Relaxed structures from a DFT study of interstitial N in Sc2O3 (Ia-3)

They can include metastable forms and reference structures, such as a clean host or a free molecule. Learned potentials proposed many of the starting structures, and made any amorphous part.

A periodic cell (NO48Sc32, charge +1), relaxed in DD-RSH-CAM with forces of up to 0.10 eV/Å left:
81
Lattice="0 0 -9.8336 0 9.8336 0 9.8336 0 0" pbc="T T T"
O 3.645 1.343 -8.966
O 6.279 3.657 -8.911
O 1.371 6.256 -8.88
O 8.504 8.579 -8.875
O 8.727 1.519 -8.585
O 0.931 3.56 -8.569
O 4.032 8.454 -8.589
O 6.188 0.95 -8.463
O 3.61 3.996 -8.473
O 8.517 5.848 -8.472
O 5.868 6.32 -8.545
O 1.36 8.754 -8.094
N 1.17 0.322 -8.004
Sc 4.936 2.503 -7.762
Sc 9.744 7.284 -7.658
Sc 3.086 0.023 -7.419
Sc 7.698 0.032 -7.392
Sc 2.104 4.912 -7.391
Sc 7.002 4.929 -7.391
Sc 9.733 2.528 -7.099
Sc 4.933 7.369 -7.019
O 1.12 0.671 -6.616
O 8.529 4 -6.316
O 3.615 5.862 -6.304
O 6.208 8.911 -6.306
O 3.959 1.43 -6.203
O 5.858 3.553 -6.223
O 0.933 6.248 -6.197
O 8.847 8.426 -6.191
O 8.456 1.306 -5.876
O 1.364 3.53 -5.906
O 6.298 6.223 -5.868
O 3.59 8.537 -5.834
Sc 4.939 0.002 -4.892
Sc 2.527 2.174 -4.879
Sc 7.368 2.823 -4.93
Sc 0.008 4.906 -4.905
Sc 4.925 4.939 -4.925
Sc 2.463 7.036 -4.929
Sc 7.364 7.72 -4.913
Sc 9.766 9.784 -4.895
O 6.313 1.311 -3.985
O 3.531 3.644 -3.983
O 8.469 6.221 -3.974
O 1.372 8.542 -3.962
O 0.962 1.387 -3.742
O 8.883 3.541 -3.644
O 3.979 6.312 -3.631
O 5.871 8.468 -3.625
O 3.636 0.975 -3.526
O 6.211 3.991 -3.545
O 1.304 5.868 -3.535
O 8.544 8.892 -3.525
Sc 4.934 2.482 -2.81
Sc 0.016 7.377 -2.789
Sc 2.114 0.011 -2.468
Sc 7.034 0.02 -2.473
Sc 2.816 4.938 -2.461
Sc 7.723 4.942 -2.471
Sc 0.012 2.495 -2.153
Sc 4.933 7.39 -2.128
O 8.55 0.985 -1.412
O 1.303 3.994 -1.405
O 6.214 5.886 -1.389
O 3.631 8.887 -1.413
O 5.872 1.4 -1.334
O 3.983 3.564 -1.31
O 8.893 6.326 -1.298
O 0.959 8.493 -1.214
O 1.38 1.329 -1.012
O 8.459 3.654 -0.986
O 3.528 6.235 -0.952
O 6.335 8.559 -0.968
Sc 4.958 0.027 -0.058
Sc 9.771 0.131 -0.01
Sc 7.336 2.177 -0.045
Sc 2.466 2.808 -0.018
Sc 0.009 4.935 -0.032
Sc 4.914 4.946 -0.011
Sc 7.385 7.052 -0.015
Sc 2.501 7.707 -0.028

A periodic cell (NO48Sc32, net moment 1 μB), relaxed in DD-RSH-CAM with forces of up to 0.37 eV/Å left:
81
Lattice="0 0 -9.8336 0 9.8336 0 9.8336 0 0" pbc="T T T"
Sc 4.897 4.985 -9.83
O 1.272 6.235 -8.972
O 3.524 1.318 -8.896
O 6.286 3.662 -8.908
O 8.45 8.585 -8.911
O 8.882 1.433 -8.558
O 0.943 3.571 -8.555
N 4.075 8.463 -8.585
O 6.2 0.986 -8.489
O 3.615 4.017 -8.466
O 8.527 5.89 -8.465
O 5.917 6.323 -8.52
O 1.308 8.942 -8.488
O 3.535 7.291 -8.338
Sc 9.827 7.409 -7.764
Sc 4.915 2.502 -7.744
Sc 7.716 0.036 -7.396
Sc 7.032 4.941 -7.393
Sc 2.111 4.989 -7.404
Sc 2.762 0.093 -7.348
Sc 9.827 2.516 -7.043
Sc 4.977 7.34 -6.918
O 1.286 0.994 -6.316
O 8.545 4.009 -6.313
O 6.235 8.934 -6.281
O 3.954 1.432 -6.222
O 5.867 3.551 -6.221
O 3.617 5.804 -6.2
O 0.953 6.347 -6.247
O 8.897 8.496 -6.232
O 8.447 1.334 -5.881
O 1.381 3.67 -5.882
O 3.534 8.577 -5.88
O 6.324 6.22 -5.83
Sc 4.914 0.04 -4.932
Sc 9.822 0.038 -4.94
Sc 2.451 2.166 -4.922
Sc 7.378 2.844 -4.93
Sc 4.915 4.927 -4.899
Sc 0.002 4.958 -4.94
Sc 2.464 7.046 -4.925
Sc 7.39 7.774 -4.925
O 6.294 1.33 -3.99
O 3.53 3.65 -3.969
O 8.456 6.252 -3.993
O 1.37 8.581 -4.005
O 3.614 0.988 -3.555
O 0.931 1.429 -3.648
O 8.892 3.581 -3.644
O 1.292 5.898 -3.554
O 3.983 6.333 -3.63
O 5.86 8.492 -3.638
O 8.534 8.934 -3.56
O 6.214 3.992 -3.528
Sc 4.909 2.503 -2.826
Sc 9.818 7.407 -2.842
Sc 2.087 0.047 -2.499
Sc 7.026 0.038 -2.487
Sc 2.802 4.949 -2.472
Sc 7.717 4.96 -2.47
Sc 9.824 2.505 -2.128
Sc 4.903 7.415 -2.134
O 8.529 0.986 -1.402
O 1.282 4.005 -1.403
O 6.196 5.909 -1.385
O 3.598 8.932 -1.449
O 5.857 1.433 -1.326
O 3.97 3.57 -1.296
O 8.87 6.338 -1.318
O 0.883 8.51 -1.345
O 1.376 1.338 -0.967
O 8.428 3.656 -0.974
O 3.508 6.242 -1.009
O 6.279 8.598 -0.961
Sc 4.917 0.11 -0.097
Sc 2.372 7.741 -0.115
Sc 9.825 0.054 -0.019
Sc 7.374 2.155 -0.014
Sc 2.442 2.854 -0.019
Sc 9.803 4.948 -0.017
Sc 7.364 7.066 -0.004

A periodic cell (NO48Sc32, charge -1), relaxed in DD-RSH-CAM with forces of up to 0.18 eV/Å left:
81
Lattice="0 0 -9.8336 0 9.8336 0 9.8336 0 0" pbc="T T T"
N 6.206 3.661 -9.004
O 3.499 1.317 -8.915
O 1.345 6.22 -8.911
O 8.426 8.535 -8.931
O 8.97 1.268 -8.557
O 0.884 3.556 -8.56
O 5.822 6.386 -8.55
O 3.929 8.477 -8.561
O 6.174 0.881 -8.511
O 3.552 3.99 -8.467
O 8.511 5.91 -8.466
O 1.271 8.889 -8.477
O 7.359 3.234 -8.283
Sc 4.903 2.483 -7.752
Sc 9.804 7.391 -7.752
Sc 2.768 0.03 -7.404
Sc 7.705 0.013 -7.424
Sc 2.063 4.934 -7.392
Sc 7.005 4.979 -7.381
Sc 9.73 2.505 -7.067
Sc 4.879 7.413 -7.037
O 1.245 0.974 -6.331
O 3.578 5.892 -6.32
O 6.175 8.924 -6.313
O 3.926 1.398 -6.23
O 5.772 3.586 -6.195
O 8.518 4.073 -6.195
O 0.909 6.329 -6.222
O 8.855 8.476 -6.24
O 8.398 1.337 -5.893
O 1.341 3.645 -5.888
O 3.491 8.57 -5.879
O 6.243 6.262 -5.841
Sc 9.792 0.036 -4.954
Sc 2.412 2.134 -4.955
Sc 4.882 0.035 -4.946
Sc 7.331 2.864 -4.94
Sc 4.871 4.949 -4.935
Sc 9.805 4.937 -4.908
Sc 2.418 7.05 -4.938
Sc 7.336 7.759 -4.936
O 6.256 1.325 -4.01
O 3.482 3.65 -3.992
O 8.415 6.242 -3.977
O 1.338 8.569 -4.009
O 0.908 1.404 -3.658
O 3.582 0.966 -3.562
O 8.86 3.552 -3.623
O 3.928 6.334 -3.639
O 5.818 8.482 -3.646
O 8.501 8.919 -3.568
O 6.169 4.001 -3.54
O 1.265 5.901 -3.531
Sc 4.876 2.483 -2.83
Sc 9.791 7.396 -2.832
Sc 2.074 0.019 -2.49
Sc 6.977 0.021 -2.495
Sc 2.775 4.94 -2.467
Sc 7.689 4.93 -2.462
Sc 9.81 2.478 -2.132
Sc 4.883 7.397 -2.129
O 8.526 0.933 -1.43
O 5.812 1.375 -1.355
O 1.262 3.996 -1.396
O 6.169 5.907 -1.42
O 3.584 8.907 -1.415
O 3.924 3.556 -1.317
O 8.853 6.312 -1.309
O 0.928 8.446 -1.33
O 1.367 1.305 -0.979
O 8.447 3.621 -1.002
O 3.495 6.238 -0.968
O 6.267 8.562 -0.979
Sc 7.385 2.063 -0.055
Sc 4.881 0.021 -0.031
Sc 2.422 2.834 -0.017
Sc 4.884 4.944 -0.005
Sc 9.769 4.915 -0.007
Sc 7.331 7.049 -0.022
Sc 2.43 7.736 -0.021
Sc 9.82 9.821 -0.029

A periodic cell (NO48Sc32, charge -2, net moment 1 μB), relaxed in DD-RSH-CAM:
81
Lattice="0 0 -9.8336 0 9.8336 0 9.8336 0 0" pbc="T T T"
Sc 0.033 0.02 -9.803
Sc 7.365 2.134 -9.795
Sc 2.462 2.789 -9.772
Sc 4.908 4.886 -9.798
Sc 9.797 4.949 -9.789
Sc 2.449 7.73 -9.81
Sc 7.237 7.153 -9.601
Sc 5.089 9.671 -9.578
O 8.659 8.51 -8.975
O 6.296 3.63 -8.872
O 3.558 1.261 -8.814
O 1.369 6.21 -8.849
O 8.901 1.38 -8.516
O 0.921 3.535 -8.492
O 5.723 6.095 -8.451
O 3.803 8.399 -8.481
O 6.242 1.128 -8.381
O 3.59 3.95 -8.409
O 8.491 5.885 -8.378
O 1.292 8.926 -8.411
O 6.296 8.482 -8.287
Sc 4.901 2.461 -7.673
Sc 0.02 7.395 -7.711
Sc 7.681 9.744 -7.443
Sc 2.096 4.915 -7.325
Sc 6.986 4.897 -7.335
Sc 2.776 9.832 -7.33
Sc 4.993 7.45 -7.057
Sc 9.8 2.443 -6.976
O 1.271 0.954 -6.251
O 5.846 3.535 -6.152
O 8.527 3.974 -6.247
O 3.597 5.83 -6.238
O 0.936 6.292 -6.168
O 8.915 8.442 -6.201
O 3.92 1.417 -6.139
N 6.214 9.024 -6.106
O 8.462 1.319 -5.789
O 1.361 3.625 -5.806
O 6.308 6.211 -5.813
O 3.489 8.552 -5.813
Sc 9.811 0.005 -4.891
Sc 2.434 2.125 -4.862
Sc 7.366 2.806 -4.865
Sc 4.907 4.939 -4.88
Sc 9.813 4.925 -4.874
Sc 2.463 7.023 -4.893
Sc 7.372 7.737 -4.881
Sc 4.84 0.019 -4.839
O 6.269 1.327 -3.903
O 3.522 3.635 -3.924
O 8.452 6.213 -3.92
O 1.383 8.544 -3.934
O 0.927 1.388 -3.576
O 8.885 3.546 -3.569
O 3.966 6.306 -3.583
O 5.842 8.464 -3.59
O 6.199 3.997 -3.465
O 1.289 5.857 -3.494
O 8.537 8.896 -3.5
O 3.591 0.985 -3.447
Sc 9.823 7.38 -2.759
Sc 4.919 2.455 -2.731
Sc 7.011 0.02 -2.423
Sc 2.798 4.92 -2.412
Sc 7.716 4.961 -2.376
Sc 2.124 9.828 -2.401
Sc 9.829 2.473 -2.064
Sc 4.914 7.387 -2.075
O 8.554 0.969 -1.364
O 1.284 3.984 -1.329
O 6.194 5.882 -1.301
O 8.912 6.301 -1.256
O 0.96 8.469 -1.276
O 3.647 8.867 -1.323
O 5.879 1.371 -1.221
O 3.941 3.508 -1.25
O 6.329 8.537 -1.018
O 1.412 1.31 -0.92
O 8.448 3.647 -0.899
O 3.511 6.195 -0.915

A periodic cell (NO48Sc32, charge -3), relaxed in DD-RSH-CAM with forces of up to 0.11 eV/Å left:
81
Lattice="0 0 -9.8336 0 9.8336 0 9.8336 0 0" pbc="T T T"
Sc 2.44 2.796 -9.824
Sc 7.228 7.144 -9.689
Sc 5.038 9.624 -9.628
O 8.654 8.492 -9.057
O 3.517 1.317 -8.872
O 6.268 3.62 -8.924
O 1.331 6.205 -8.899
O 8.849 1.363 -8.555
O 0.892 3.528 -8.546
O 3.562 3.979 -8.469
O 5.727 6.077 -8.502
N 3.786 8.409 -8.534
O 6.194 1.113 -8.4
O 8.475 5.875 -8.439
O 6.336 8.441 -8.441
O 1.227 8.95 -8.446
Sc 9.829 7.407 -7.774
Sc 4.863 2.468 -7.732
Sc 7.586 9.693 -7.51
Sc 2.078 4.936 -7.379
Sc 6.966 4.909 -7.388
Sc 2.78 9.802 -7.417
Sc 5.023 7.534 -7.185
Sc 9.775 2.432 -7.028
O 1.243 0.966 -6.29
O 8.512 3.981 -6.298
O 3.566 5.81 -6.273
O 8.849 8.446 -6.261
O 3.931 1.417 -6.192
O 5.831 3.551 -6.207
O 0.915 6.313 -6.221
O 6.238 9.055 -6.079
O 1.341 3.633 -5.86
O 6.306 6.243 -5.861
O 8.433 1.332 -5.823
O 3.537 8.56 -5.811
Sc 9.784 0.018 -4.956
Sc 2.471 7.036 -4.955
Sc 4.87 0.015 -4.888
Sc 2.427 2.118 -4.929
Sc 7.349 2.824 -4.917
Sc 9.8 4.941 -4.931
Sc 4.891 4.961 -4.946
Sc 7.326 7.77 -4.91
O 6.264 1.34 -3.954
O 3.509 3.639 -3.985
O 8.431 6.229 -3.974
O 1.355 8.551 -4.007
O 0.907 1.395 -3.632
O 8.871 3.561 -3.62
O 1.275 5.867 -3.551
O 3.951 6.305 -3.639
O 5.81 8.46 -3.622
O 8.514 8.909 -3.552
O 3.584 0.992 -3.51
O 6.186 4.007 -3.522
Sc 4.902 2.463 -2.79
Sc 9.809 7.393 -2.818
Sc 6.993 0.03 -2.464
Sc 2.78 4.921 -2.473
Sc 2.103 9.829 -2.462
Sc 7.702 4.964 -2.432
Sc 9.811 2.474 -2.115
Sc 4.89 7.391 -2.129
O 8.534 0.978 -1.413
O 1.259 3.991 -1.39
O 6.18 5.872 -1.357
O 3.618 8.864 -1.436
O 5.873 1.399 -1.287
O 3.92 3.51 -1.308
O 8.905 6.293 -1.322
O 0.919 8.496 -1.349
O 6.321 8.527 -1.111
O 1.39 1.32 -0.978
O 3.49 6.18 -0.987
O 8.422 3.643 -0.949
Sc 0.014 0.021 -0.016
Sc 7.331 2.127 -0.003
Sc 4.88 4.9 -0.015
Sc 9.778 4.949 -0.006
Sc 2.451 7.736 -0.009

A periodic cell (NO48Sc32, charge -2, net moment 1 μB), relaxed in DD-RSH-CAM:
81
Lattice="0 0 -9.8336 0 9.8336 0 9.8336 0 0" pbc="T T T"
Sc 2.433 2.805 -9.828
Sc 7.193 7.161 -9.678
Sc 5.024 9.718 -9.705
O 8.621 8.521 -9.001
O 3.524 1.301 -8.869
O 6.277 3.627 -8.925
O 1.329 6.199 -8.919
O 8.858 1.36 -8.554
O 0.893 3.531 -8.545
O 3.566 3.97 -8.465
O 5.721 6.076 -8.474
N 3.789 8.346 -8.54
O 6.171 8.461 -8.483
O 1.329 8.902 -8.467
O 6.196 1.124 -8.418
O 8.473 5.895 -8.436
Sc 0.002 7.395 -7.763
Sc 4.878 2.487 -7.73
Sc 7.553 9.686 -7.516
Sc 2.795 0.034 -7.362
Sc 2.082 4.935 -7.383
Sc 6.978 4.904 -7.389
Sc 5.019 7.474 -7.076
Sc 9.773 2.438 -7.032
O 1.261 0.959 -6.307
O 8.517 3.977 -6.298
O 3.585 5.832 -6.277
O 8.85 8.443 -6.26
O 3.933 1.421 -6.191
O 5.835 3.551 -6.204
O 0.922 6.309 -6.223
O 6.231 9.017 -6.087
O 1.349 3.632 -5.863
O 6.303 6.244 -5.853
O 8.429 1.321 -5.836
O 3.538 8.569 -5.829
Sc 9.783 0.014 -4.963
Sc 4.886 0.02 -4.876
Sc 2.425 2.13 -4.917
Sc 7.357 2.821 -4.917
Sc 4.894 4.948 -4.933
Sc 9.803 4.934 -4.93
Sc 2.462 7.035 -4.949
Sc 7.347 7.765 -4.901
O 6.266 1.339 -3.952
O 3.514 3.635 -3.983
O 8.433 6.225 -3.973
O 1.36 8.553 -4.008
O 0.909 1.398 -3.639
O 8.871 3.56 -3.62
O 1.277 5.868 -3.551
O 3.952 6.305 -3.641
O 5.817 8.46 -3.628
O 8.523 8.911 -3.558
O 3.588 0.99 -3.511
O 6.185 4.006 -3.516
Sc 4.905 2.468 -2.786
Sc 9.803 7.384 -2.825
Sc 2.096 0.006 -2.476
Sc 7.012 0.031 -2.473
Sc 2.78 4.912 -2.478
Sc 7.7 4.967 -2.428
Sc 9.811 2.477 -2.117
Sc 4.903 7.391 -2.138
O 8.541 0.97 -1.402
O 1.26 3.989 -1.39
O 3.614 8.866 -1.433
O 5.863 1.384 -1.272
O 3.924 3.512 -1.304
O 6.178 5.887 -1.343
O 8.899 6.303 -1.317
O 0.915 8.487 -1.348
O 6.324 8.551 -1.124
O 1.39 1.315 -0.974
O 8.423 3.642 -0.953
O 3.489 6.182 -0.996
Sc 2.41 7.686 -0.103
Sc 0.018 0.028 -0.008
Sc 7.351 2.135 0
Sc 4.885 4.902 -0.006
Sc 9.767 4.947 -0.007

A periodic cell (NO48Sc32, charge +1, net moment 2 μB), relaxed in DD-RSH-CAM with forces of up to 0.20 eV/Å left:
81
Lattice="0 0 -9.8336 0 9.8336 0 9.8336 0 0" pbc="T T T"
O 1.445 6.184 -8.992
O 3.544 1.321 -8.901
O 6.315 3.651 -8.909
O 8.48 8.559 -8.851
O 8.881 1.422 -8.563
O 0.968 3.537 -8.564
O 6.21 0.982 -8.464
O 3.645 3.995 -8.469
O 8.57 5.82 -8.54
O 5.895 6.328 -8.535
O 4.005 8.483 -8.549
O 1.335 8.891 -8.497
Sc 0.136 7.262 -7.956
Sc 4.918 2.504 -7.744
Sc 2.816 0.026 -7.386
Sc 7.673 0.116 -7.441
Sc 2.139 4.916 -7.388
Sc 7.036 4.941 -7.393
Sc 0.013 2.499 -7.043
Sc 4.931 7.402 -7.031
O 1.3 0.983 -6.285
O 8.547 4.011 -6.316
O 3.629 5.89 -6.323
O 1.004 6.325 -6.297
O 8.577 7.462 -6.304
O 3.981 1.424 -6.229
O 5.868 3.558 -6.232
N 9.147 8.537 -6.225
O 6.287 8.907 -6.247
O 8.455 1.317 -5.883
O 1.391 3.657 -5.876
O 3.563 8.579 -5.879
O 6.237 6.212 -5.83
Sc 4.921 0.064 -4.934
Sc 2.493 2.157 -4.937
Sc 7.373 2.849 -4.93
Sc 4.891 4.928 -4.936
Sc -0.001 4.953 -4.947
Sc 2.47 7.072 -4.95
Sc 0.047 0.195 -4.792
Sc 7.15 7.649 -4.724
O 6.31 1.332 -3.979
O 3.532 3.653 -3.978
O 1.375 8.613 -3.984
O 8.418 6.221 -3.933
O 0.989 1.468 -3.599
O 8.904 3.556 -3.648
O 1.289 5.917 -3.581
O 3.975 6.332 -3.632
O 5.774 8.513 -3.569
O 8.501 8.909 -3.611
O 3.636 0.984 -3.547
O 6.213 4 -3.549
Sc 4.926 2.495 -2.815
Sc 0 7.412 -2.829
Sc 2.138 0.034 -2.452
Sc 7.018 0.05 -2.454
Sc 7.729 4.932 -2.466
Sc 2.812 4.955 -2.482
Sc 0.011 2.501 -2.109
Sc 4.904 7.391 -2.081
O 8.552 0.959 -1.41
O 1.308 3.987 -1.421
O 6.226 5.895 -1.389
O 3.632 8.928 -1.384
O 5.872 1.42 -1.3
O 3.988 3.577 -1.311
O 8.914 6.329 -1.312
O 0.954 8.482 -1.313
O 8.461 3.634 -0.972
O 3.555 6.241 -0.958
O 1.392 1.317 -0.947
O 6.316 8.572 -0.939
Sc 0.011 4.896 -0.059
Sc 0.013 0.028 -0.017
Sc 4.921 0.029 -0.011
Sc 7.383 2.151 -0.029
Sc 2.48 2.831 -0.022
Sc 4.934 4.942 -0.011
Sc 7.394 7.047 -0.015
Sc 2.507 7.77 -0.04

A periodic cell (NO48Sc32, charge +1, net moment 2 μB), relaxed in HSE06 with forces of up to 0.36 eV/Å left:
81
Lattice="0 0 -9.8336 0 9.8336 0 9.8336 0 0" pbc="T T T"
O 1.45 6.179 -8.991
O 3.538 1.317 -8.902
O 6.323 3.657 -8.907
O 8.473 8.559 -8.852
O 8.881 1.428 -8.569
O 0.964 3.535 -8.564
O 4.006 8.481 -8.552
O 6.206 0.983 -8.457
O 3.651 4.002 -8.467
O 8.577 5.814 -8.538
O 5.891 6.334 -8.54
O 1.334 8.897 -8.491
Sc 0.139 7.267 -7.958
Sc 4.915 2.508 -7.746
Sc 2.814 0.028 -7.385
Sc 7.674 0.114 -7.443
Sc 2.144 4.915 -7.387
Sc 7.037 4.949 -7.392
Sc 0.015 2.493 -7.046
Sc 4.933 7.402 -7.033
O 1.294 0.976 -6.286
O 8.554 4.011 -6.322
O 3.633 5.892 -6.324
O 1 6.332 -6.298
O 8.57 7.452 -6.301
O 3.986 1.427 -6.229
O 5.873 3.552 -6.234
N 9.143 8.532 -6.227
O 6.288 8.906 -6.245
O 8.447 1.312 -5.882
O 1.39 3.662 -5.873
O 3.559 8.582 -5.876
O 6.239 6.207 -5.827
Sc 4.92 0.069 -4.934
Sc 2.496 2.16 -4.941
Sc 7.375 2.853 -4.926
Sc 4.89 4.919 -4.938
Sc 0.001 4.96 -4.945
Sc 2.465 7.07 -4.949
Sc 0.04 0.194 -4.789
Sc 7.139 7.643 -4.712
O 6.316 1.329 -3.982
O 3.523 3.658 -3.981
O 1.381 8.617 -3.986
O 8.412 6.217 -3.937
O 8.914 3.552 -3.653
O 0.994 1.472 -3.604
O 1.291 5.913 -3.571
O 3.981 6.34 -3.64
O 5.763 8.516 -3.566
O 8.497 8.908 -3.609
O 3.637 0.983 -3.543
O 6.211 4.005 -3.545
Sc 4.925 2.502 -2.82
Sc 9.832 7.409 -2.835
Sc 7.018 0.055 -2.452
Sc 7.731 4.926 -2.466
Sc 2.819 4.955 -2.481
Sc 2.14 0.034 -2.449
Sc 0.013 2.5 -2.108
Sc 4.904 7.386 -2.075
O 8.558 0.954 -1.412
O 1.311 3.988 -1.43
O 6.227 5.89 -1.398
O 3.637 8.929 -1.385
O 5.863 1.425 -1.301
O 3.989 3.569 -1.306
O 8.916 6.332 -1.31
O 0.947 8.476 -1.312
O 8.457 3.633 -0.969
O 3.547 6.239 -0.954
O 1.397 1.314 -0.942
O 6.322 8.577 -0.936
Sc 0.015 4.894 -0.065
Sc 0.015 0.028 -0.014
Sc 4.922 0.033 -0.01
Sc 7.377 2.15 -0.035
Sc 2.479 2.832 -0.019
Sc 4.936 4.943 -0.016
Sc 7.393 7.043 -0.016
Sc 2.504 7.77 -0.039

A periodic cell (NO48Sc32, net moment 1 μB), relaxed in HSE06 with forces of up to 0.42 eV/Å left:
81
Lattice="0 0 -9.8336 0 9.8336 0 9.8336 0 0" pbc="T T T"
Sc 4.877 0.014 -9.83
Sc 2.417 2.827 -9.83
Sc 9.765 4.913 -9.815
Sc 4.814 5.004 -9.829
Sc 7.335 7.047 -9.822
Sc 2.415 7.743 -9.826
N 6.296 3.67 -8.985
O 3.479 1.301 -8.877
O 1.349 6.21 -8.89
O 8.412 8.547 -8.905
O 8.953 1.29 -8.535
O 0.898 3.545 -8.534
O 5.814 6.377 -8.519
O 3.933 8.464 -8.534
O 6.176 0.963 -8.447
O 7.478 3.42 -8.449
O 3.6 3.98 -8.432
O 8.508 5.921 -8.421
O 1.264 8.887 -8.441
Sc 4.829 2.434 -7.685
Sc 9.8 7.389 -7.719
Sc 2.752 0.005 -7.37
Sc 7.706 0.007 -7.383
Sc 2.064 4.937 -7.359
Sc 6.994 5.045 -7.287
Sc 9.761 2.492 -7.024
Sc 4.87 7.419 -7
O 1.243 0.966 -6.308
O 3.58 5.884 -6.297
O 6.169 8.927 -6.293
O 3.924 1.407 -6.204
O 5.809 3.57 -6.222
O 8.515 4.062 -6.194
O 0.909 6.326 -6.196
O 8.855 8.466 -6.206
O 8.396 1.33 -5.87
O 1.352 3.642 -5.857
O 6.239 6.264 -5.786
O 3.48 8.569 -5.845
Sc 4.878 0.025 -4.908
Sc 9.791 0.025 -4.92
Sc 2.401 2.124 -4.912
Sc 7.339 2.849 -4.91
Sc 4.859 4.936 -4.907
Sc 9.804 4.934 -4.884
Sc 2.411 7.046 -4.904
Sc 7.344 7.763 -4.901
O 6.259 1.314 -3.983
O 3.475 3.643 -3.967
O 8.404 6.23 -3.954
O 1.338 8.566 -3.978
O 0.906 1.402 -3.632
O 8.862 3.541 -3.612
O 3.931 6.324 -3.613
O 5.812 8.473 -3.62
O 3.583 0.961 -3.525
O 6.16 3.995 -3.528
O 1.261 5.888 -3.502
O 8.503 8.912 -3.532
Sc 4.878 2.478 -2.8
Sc 9.791 7.386 -2.803
Sc 2.073 0.011 -2.461
Sc 6.975 0.009 -2.476
Sc 2.766 4.93 -2.453
Sc 7.68 4.918 -2.448
Sc 9.811 2.474 -2.114
Sc 4.88 7.402 -2.108
O 8.537 0.908 -1.417
O 1.253 3.993 -1.374
O 6.152 5.875 -1.369
O 3.591 8.909 -1.383
O 5.808 1.367 -1.319
O 3.934 3.563 -1.28
O 8.843 6.305 -1.28
O 0.924 8.435 -1.297
O 8.421 3.603 -0.998
O 1.373 1.302 -0.948
O 3.483 6.237 -0.935
O 6.266 8.557 -0.942
Sc 7.407 1.994 -0.068
Sc 9.825 9.814 -0.001

A periodic cell (NO48Sc32, net moment 1 μB), relaxed in DD-RSH-CAM with forces of up to 0.29 eV/Å left:
81
Lattice="0 0 -9.8336 0 9.8336 0 9.8336 0 0" pbc="T T T"
Sc 2.413 2.825 -9.83
Sc 9.767 4.912 -9.813
Sc 7.335 7.048 -9.824
Sc 2.415 7.743 -9.827
Sc 9.824 9.817 -9.832
N 6.29 3.667 -8.994
O 3.487 1.305 -8.875
O 1.345 6.215 -8.887
O 8.414 8.545 -8.899
O 6.174 0.961 -8.456
O 8.948 1.287 -8.534
O 7.458 3.423 -8.451
O 0.9 3.55 -8.532
O 5.82 6.371 -8.511
O 3.928 8.472 -8.529
O 3.597 3.978 -8.44
O 8.505 5.925 -8.426
O 1.266 8.884 -8.447
Sc 4.826 2.431 -7.681
Sc 9.8 7.388 -7.717
Sc 2.749 0.009 -7.371
Sc 7.705 0.015 -7.381
Sc 2.061 4.935 -7.36
Sc 7.007 5.036 -7.283
Sc 9.762 2.49 -7.029
Sc 4.866 7.419 -7
O 1.246 0.968 -6.298
O 3.579 5.883 -6.292
O 6.173 8.923 -6.289
O 3.922 1.399 -6.204
O 5.805 3.577 -6.225
O 8.516 4.057 -6.192
O 0.913 6.321 -6.198
O 8.848 8.472 -6.21
O 8.406 1.333 -5.868
O 1.347 3.636 -5.858
O 6.234 6.265 -5.797
O 3.485 8.57 -5.848
Sc 4.881 0.024 -4.905
Sc 9.793 0.022 -4.919
Sc 2.402 2.124 -4.909
Sc 7.339 2.851 -4.916
Sc 4.861 4.937 -4.902
Sc 9.802 4.933 -4.885
Sc 2.416 7.047 -4.905
Sc 7.34 7.759 -4.899
O 6.257 1.32 -3.979
O 3.482 3.639 -3.963
O 8.413 6.236 -3.955
O 1.333 8.559 -3.975
O 0.907 1.397 -3.627
O 8.86 3.543 -3.609
O 3.93 6.321 -3.609
O 5.814 8.476 -3.616
O 3.582 0.962 -3.531
O 6.165 3.989 -3.531
O 1.263 5.891 -3.511
O 8.499 8.909 -3.539
Sc 4.877 2.476 -2.798
Sc 9.79 7.385 -2.8
Sc 2.074 0.011 -2.463
Sc 6.975 0.006 -2.476
Sc 2.766 4.933 -2.455
Sc 7.684 4.922 -2.452
Sc 9.813 2.476 -2.111
Sc 4.882 7.401 -2.105
O 8.531 0.912 -1.412
O 1.258 3.992 -1.369
O 6.157 5.876 -1.365
O 3.586 8.905 -1.381
O 5.816 1.361 -1.319
O 3.93 3.569 -1.281
O 8.842 6.299 -1.28
O 0.924 8.444 -1.298
O 1.368 1.302 -0.952
O 8.426 3.604 -1.002
O 3.485 6.242 -0.937
O 6.262 8.556 -0.942
Sc 7.413 2 -0.061
Sc 4.875 0.011 0
Sc 4.813 5.013 0.001
